Task: estimate the r2SCAN+D3(BJ)-ATM result for CdIn4Sb4S (space group R3m, #160).
Answer: ΔE_f -0.30 eV per atom

Task: estimate the DFT-r2SCAN result for TiNb5CoNi5 (space group Imm2, #44).
Answer: ΔE_f -0.16 eV per atom

Task: estimate the DFT-HSE06 result for a sheet of ZrReSe4 (space group C2/m, #12) (1 monolayer) (remark: doubtful: it includes the strain energy of another functional's geometry).
Answer: ΔE_f -0.82 eV per atom

Task: estimate the DFT-PBEsol result for Zr3TeSe2 (space group R32, #155).
Answer: ΔE_f -1.27 eV per atom

Task: estimate the mBEEF result for V4Pt5Pd (space group P4/mmm, #123).
Answer: ΔE_f -0.65 eV per atom

Q: What does PET-OMat-S (machine-learned potential) give for Ti3Co2Al3 (space group P-62m, #189)?
A: The ΔE_f is -0.46 eV per atom.

Q: What does r2SCAN+SOC give for TiIr3 (space group P63/mmc)?
A: The ΔE_f is -0.72 eV per atom.

Task: estimate the DFT-PBEsol result for GeSiC3 (space group Imm2).
Answer: ΔE_f 0.47 eV per atom

Task: estimate the DFT-PBEsol result for BeNa2SnSe4 (space group I-42m).
Answer: ΔE_f -0.68 eV per atom

Task: estimate the BLYP result for Ti2MoWGe4Si4 (space group C222, #21) (remark: doubtful: it includes the strain energy of another functional's geometry).
Answer: ΔE_f 0.05 eV per atom

Task: estimate the rMS-RPBEl result for NdCo2B2 (space group I4/mmm) (remark: doubtful: it includes the strain energy of another functional's geometry).
Answer: ΔE_f -0.44 eV per atom

Task: estimate the SG4 result for Cu4Hg2Ge2Te3S5 (space group Pm, #6) (remark: doubtful: it includes the strain energy of another functional's geometry).
Answer: ΔE_f -0.15 eV per atom

Task: estimate the DFT-PBEsol result for Sc3HfC2S2 (space group P3m1, #156).
Answer: ΔE_f -1.44 eV per atom

Task: estimate the rSCAN result for MgY2Te4 (space group C2/m, #12) (remark: doubtful: it includes the strain energy of another functional's geometry).
Answer: ΔE_f -1.49 eV per atom

Task: estimate the DFT (LDA) result for Ga4PBiSb2 (space group P-42m).
Answer: ΔE_f -0.09 eV per atom

Q: What does DFT-r2SCAN give for yttrium trifluoride (space group P-3c1, #165)?
A: The ΔE_f is -4.47 eV per atom.
Experiment gives YF3 (Pnma) a formation enthalpy of -1718 kJ/mol, or -4.451 eV/atom (298.15 K, calorimetry).